Simulation summary

DFT-r2SCAN predicts that Ba4Zr3TiO12 (space group P4/mmm, #123) (at 2 GPa) has a me* of 0.77 m_e.
DFT-HSE06 predicts that CrRuP (space group Pnma, #62) (at 2.5 GPa) has a theoretical Eg (direct) of 0.566 eV, a largest on-site spin moment of 3.423 Bohr magnetons and a median energy of optical transitions of 2.445 eV.
DFT-r2SCAN predicts that Mg4CoPd2Ag (space group R-3m, #166) (remark: not the ground state) has a magnetization M of 0.2 μ_B/atom.
WC predicts that CrNi6Bi (space group P4/mmm, #123) has a theoretical band-gap energy of 0.0 eV.
DFT-HSE06 predicts that WInO4 (space group P-3m1, #164) (-3% isotropic strain within the (10-10) plane) has a theoretical band-gap energy of 4.7 eV.
SevenNet-0 (machine-learned potential) gives Cd2Mg6S5Te3 (space group P3m1, #156) (-1% isotropic strain within the (0001) plane) an atomic volume of 27 A^3/atom.
DFT-PBEsol gives La3Ru2Al3 (space group C2/m) an incompressibility of 72 GPa.
DFT-PBEsol predicts that LiCd2AlSe4 (space group I-4, #82) has an atomic volume of 25 A^3/atom.
B1WC gives AlCuS2 (space group R-3m, #166) (in the unit cell of ScCuS2) a theoretical Eg (direct) of 3.214 eV. In experiments on unstrained AlCuS2 (I-42d), the band gap is 3.5 eV (optical absorption and thermoreflectance).
DFT-r2SCAN gives SrTaNO2 (space group Pmc2_1, #26) (+2% uniaxial deformation along [010], cell otherwise fixed) (remark: doubtful) a hole effective mass mh* harmonically averaged over directions of 0.704 m_e.
DFT-r2SCAN predicts that La4AsPTe2 (space group Pmm2, #25) (-3% isotropic strain within the (001) plane) has a distance from As to its farthest first-shell neighbor of 3.071 Å and an out-of-plane strain normal to (001) of 2.444 %.
DFT-r2SCAN gives Ag4SeS (space group R-3m, #166) an atomic volume of 20 A^3/atom.
PET-MAD-S 1.6 (machine-learned potential) predicts that Pb2GeTe3 (space group Immm, #71) has an incompressibility of 40 GPa.
CHGNet 0.3.0 (machine-learned potential) gives Y2S3 (space group Fddd, #70) (-2% isotropic strain within the (001) plane) an atomic volume of 26 A^3/atom. As measured, unstrained Y2S3 (P21/m) has a volume of 23.57 Å³/atom (293 K, diffraction).
rVV10 predicts that HfWS3Se (space group R3m) has a mean density of states in a window of roughly ±0.2 eV centred on EF of 0.276 states/eV per atom.
DFT-HSE06 gives MnMoS4Cl (space group P4/nmm, #129) a theoretical band-gap energy of 0.0 eV.
DFT-PBEsol predicts that Pu (space group Fddd, #70) (+2.4% isotropic strain within the (010) plane) has a mean density of states in a window of roughly ±0.2 eV centred on EF of 2.068 states/eV per atom, a mean Fermi speed of 2.472 10⁵ m/s, an energy difference ΔE with respect to the unstrained lattice of 24.62 meV per atom and an average of the two in-plane principal stresses (tension taken as positive) of 9.512 GPa.
DFT (LDA) predicts that BaYLiSe3 (space group P2_1/m, #11) has a me* of 0.42 m_e.
MACE-MPA-0 (machine-learned potential) predicts that Ba2Lu2O5 (space group C2/m, #12) has a lowest zone-center optical phonon frequency (negative if imaginary) of 74.58 cm^-1.
DD-RSH-CAM gives GeH3Cl (space group Cmc21) (at 1 GPa) a theoretical Eg (direct) of 7.938 eV.
r2SCAN+D3(BJ) predicts that GaOBr (space group Pmmn, #59) has an atomic volume of 18 A^3/atom.
HSE12s predicts that Li2ZnSiS2Te2 (space group C2, #5) has a theoretical Eg (direct) of 2.700 eV and a median energy of optical transitions of 6.368 eV.
DFT-PBEsol gives FeO (space group P6_3/mmc, #194) (remark: doubtful) a largest on-site spin moment of 3.583 Bohr magnetons. Experimentally, FeO (Fm-3m) has an ordered moment of 4.03 μB (for Fe, for the composition Fe₀.₉₉O, at 8 K, by neutron diffraction, on a powder).
DFT-HSE06 predicts that ScGe2 (space group C2/m) has a mean density of states in a window of roughly ±0.2 eV centred on EF of 0.234 states/eV per atom.
DFT-HSE06 gives SrPbSSe (space group R3m) a me* of 0.25 m_e.
MACE-MPA-0+D3(BJ) (machine-learned potential) predicts that Mg2CuGaSe4 (space group I-4, #82) (at 4 GPa) has an atomic volume of 22 A^3/atom.
DFT-PBEsol gives ScRhPb (space group Pnma, #62) a mean density of states in a window of roughly ±0.4 eV centred on EF of 0.510 states/eV per atom, an arithmetic mean of the Voigt and Reuss shear moduli of 24.14 GPa, an E_VRH of 66.52 GPa, an isotropic Poisson ratio (VRH) of 0.378, a polycrystalline longitudinal sound velocity of 3.507 km/s and a vt (polycrystal) of 1.553 km/s.
OFR2 gives NiMo2Si2 (space group C2/m, #12) (uniaxially strained by +2% along [001]) a mean density of states in a window of roughly ±0.2 eV centred on EF of 0.471 states/eV per atom.
DFT-PBEsol gives PbLaFeSnO6 (space group Pc, #7) (remark: not the ground state) an atomic volume of 13 A^3/atom.
OFR2 gives Ca2IrO4 (space group I4/mmm, #139) a heat of formation of -2.0 eV/atom.
PET-OMat-S (machine-learned potential) predicts that Hg2Zn3S2Se3 (space group Imm2, #44) has an incompressibility of 53 GPa.
vdW-DF2 predicts that ZnIn2GeN4 (space group I-42m, #121) has an arithmetic mean of the Voigt and Reuss shear moduli of 63.23 GPa, an E_VRH of 160.2 GPa, an elastic tensor component C11 of 166.5 GPa, an elastic tensor component C12 of 84.99 GPa, an elastic tensor component C13 of 90.44 GPa and an elastic tensor component C33 of 167.5 GPa.